compound, symmetry, measured, theory, average volume per atom [Å^3/atom]
Ag3O4Sb, "P4_122, no. 91", -, r2SCAN+rVV10, 13.7
TlTaS3, Pnma, volume 22.97 Å³/atom (diffraction), r2SCAN+rVV10, 23.0
C5Ta2Ti3, "C2/m, no. 12", -, r2SCAN meta-GGA, 10.6
LiBi2Cl7, P-1, -, r2SCAN+rVV10, 27.9
chalcopyrite CdGeP2, I-42d, volume 22.15 Å³/atom (diffraction), r2SCAN+rVV10, 22.2
CrF3, "R-3c, no. 167", -, r2SCAN+U, 11.6
CuGdKO3, "C2/m, no. 12", -, r2SCAN+U+rVV10, 14.2
β-O4TeV, -, volume 13.41 Å³/atom (diffraction), r2SCAN meta-GGA, 13.5
chalcopyrite InLiSe2, "I-42d, no. 122", -, HSE06 hybrid DFT, 26.3
lepidocrocite (FeHO2), "Cmc2_1, no. 36", volume 9.31 Å³/atom (diffraction), r2SCAN+U+rVV10, 9.2
Ba3FeSbO7, Cmcm, -, r2SCAN meta-GGA, 14.8
Ti2InC, P63/mmc, -, r2SCAN meta-GGA, 15.0
Cu3In4N5Sr8, "Immm, no. 71", volume 22.43 Å³/atom (diffraction), r2SCAN meta-GGA, 22.4
B6CLi, "Amm2, no. 38", -, r2SCAN+rVV10, 7.4
15R-SZn, -, "volume 19.85 Å³/atom (15-layer polytype, diffraction)", HSE06+D3, 19.2
PrPdSn, Pnma, volume 23.26 Å³/atom (diffraction), r2SCAN meta-GGA, 23.9